Computed values

crystal & symmetry & case & functional & remark & highest Γ-point phonon frequency [1/cm] & experiment \\
\hline
RbCl & Pm-3m, cubic & uniaxial [110] strain of +3.6% & GGA-PBE & without LO-TO splitting & 96 & RbCl (Fm-3m): highest zone-centre phonon 118 cm⁻¹ (film, far-infrared transmission) \\
AgO & P42/mmc & - & GGA-PBE & without LO-TO splitting & 445 & - \\
Ga$_{2}$AlSb$_{3}$ & Imm2, orthorhombic & uniaxial [100] strain of +1% & MACE-MPA-0 (machine-learned potential) & without LO-TO splitting & 280 & - \\
Pb₂HfRuO₆ & P4/mmm & - & GGA-PBEsol & doubtful; without LO-TO splitting & 738 & - \\
Cs$_{2}$NaNiF$_{6}$ & Fm-3m, cubic & - & SevenNet-l3i5 (machine-learned potential) & without LO-TO splitting & 352 & - \\
Li$_{3}$Pt & Fm-3m, cubic & - & GGA-PBE & without LO-TO splitting & 403 & - \\
Ga$_{2}$AlNAs$_{2}$ & Imm2, orthorhombic & - & MACE-MPA-0+D3(BJ) (machine-learned potential) & doubtful: it relaxed to a cell whose proportions differ from the given one's by over 8%; without LO-TO splitting & 510 & - \\
Ca2FeO2Cl2 & I4/mmm & - & MACE-MPA-0 (machine-learned potential) & without LO-TO splitting & 554 & - \\
wurtzite GaAs & P63mc & - & GGA-PBE & without LO-TO splitting & 258 & GaAs (P63mc): highest zone-centre phonon 267 cm⁻¹ (nanostructure, Raman scattering at room temperature) \\
HgGeN$_{2}$ & P3m1, trigonal & - & PET-MAD-S 1.6 (machine-learned potential) & without LO-TO splitting & 844 & - \\
SnBi & I-4m2, tetragonal & under biaxial strain of +3.6% in the (100) plane & PET-OMat-S (machine-learned potential) & without LO-TO splitting & 74 & - \\
B1 LaSb & - & under biaxial strain of +2% in the (001) plane & GGA-PBE & without LO-TO splitting & 124 & - \\
alpha-GeTe & R3m, rhombohedral & pressurized to 4.5 GPa & GGA-PBEsol & without LO-TO splitting & 103 & GeTe (rhombohedral, R3m) at ambient pressure: highest zone-centre phonon 122 cm⁻¹ (A1 mode, Raman) \\
IrRh & P4/mmm & -1.5% biaxial strain in the (001) plane & vdW-DF-cx & without LO-TO splitting & 226 & - \\
Rh$_{3}$Si$_{2}$ & P-3m1, trigonal & +2% (0001) biaxial strain, out-of-plane dimension fixed & r2SCAN meta-GGA & without LO-TO splitting & 328 & - \\
GeBiSbTe4 & I-4m2 & - & PET-OMat-S (machine-learned potential) & without LO-TO splitting & 108 & - \\
CaEuTi2O6 & I-42m & - & MACE-MPA-0 (machine-learned potential) & without LO-TO splitting & 757 & - \\
AlPb$_{2}$BiO$_{6}$ & Fm-3m, cubic & - & SevenNet-l3i5 (machine-learned potential) & without LO-TO splitting & 685 & - \\
zinc-blende Si$_{0.5}$Ge$_{0.5}$ & - & pressurized to 4 GPa & PBEsol+D3(BJ) & without LO-TO splitting & 434 & Si0.5Ge0.5 (diamond-type random alloy, Fd-3m): highest zone-centre phonon 490 cm⁻¹ (film, 300 K, Raman scattering) \\
YSc2Al2N5 & R-3m & - & GGA-PBEsol & without LO-TO splitting & 701 & - \\
double perovskite Cs$_{2}$NaInCl$_{6}$ & - & - & GGA-PBEsol & without LO-TO splitting & 286 & highest zone-centre phonon 294.6 cm⁻¹ (single crystal, Raman spectroscopy) \\
AuCuMn$_{2}$As$_{2}$ & P-4m2, tetragonal & - & PET-OMat-S (machine-learned potential) & without LO-TO splitting & 208 & - \\
ordered Sc$_{0.75}$Al$_{0.25}$N & C2/m, monoclinic & under biaxial strain of -2.4% in the (001) plane & PET-OMat-S (machine-learned potential) & without LO-TO splitting & 687 & - \\
t-Te & - & under biaxial strain of -1% in the (0001) plane & r2SCAN+D4 & without LO-TO splitting & 137 & unstrained Te (trigonal, P3121): highest zone-centre phonon 140 cm⁻¹ (300 K, Raman scattering) \\